Calculated properties

At the r²SCAN level, Hg₃CdSe₄ in R3m (0.5 GPa) (remark: without LO-TO splitting) shows a highest zone-center phonon of 185 cm-1.
At the r²SCAN+rVV10+SOC level, Ga₂InTeSSe in Cm shows a calculated band gap of 1.0 eV.
According to DD-r²SCANH, ZrHfN₂O in I4mm (ε_[110] = +1.5%, uniaxial) has a calculated smallest direct gap of 3.545 eV.
At the r²SCAN level, Mo₅Nb₂W in I4/mmm shows a density of states within about 0.2 eV of the Fermi level of 0.454 states/eV per atom.
According to TPSS, Ca₂SrBaGe₂ in Pmn2₁ (at the lattice parameters of BaSrCa₂Sn₂) has a calculated smallest direct gap of 0.465 eV.
According to r²SCAN, AlV₅ in P4/mmm has a volume of 14 Å³/atom.
At the RPA@r²SCAN level, Be2HF3 in C2 shows an energy of mixing from BeH2 and BeF2 in the I-42d structure of 29.20 meV/atom.
At the r²SCAN level, Al₂Ru₄TaTi in P4/mmm shows a resistivity at 300 K of 22 μΩ cm.
According to revTPSS, Cu3Au-type PbPt₃ has a volume of 17 Å³/atom. In experiments on it, the volume is 16.71 Å³/atom (diffraction).
At the SevenNet-0 (machine-learned potential) level, GaLiAg₂F₆ in Fm3̄m shows a volume of 13 Å³/atom.
According to MS2, Ge₂Si in I4₁/amd (+1% biaxial strain parallel to (110)) has a volume of 22 Å³/atom.
At the PBEsol+DMFT level, GaFe₂Zr₂ in C2/m shows a calculated band gap of 0.0 eV.